Simulation summary

tetragonal TlCu2Se2 (space group I4/mmm); DFT (PBE); cell volume per atom 22 Å³ per atom
TlAsSe2 (space group P21); r2SCAN meta-GGA; cell volume per atom 30 Å³ per atom; vs lab value: TlAsSe2 (P21/c): volume 27.29 Å³/atom (293 K, diffraction)
orthorhombic RhSn (space group Pnma); DFT (PBEsol); cell volume per atom 18 Å³ per atom; vs lab value: RhSn (P213): volume 16.90 Å³/atom (diffraction)
hexagonal RbYO2 (space group P63/mmc); r2SCAN meta-GGA; cell volume per atom 17 Å³ per atom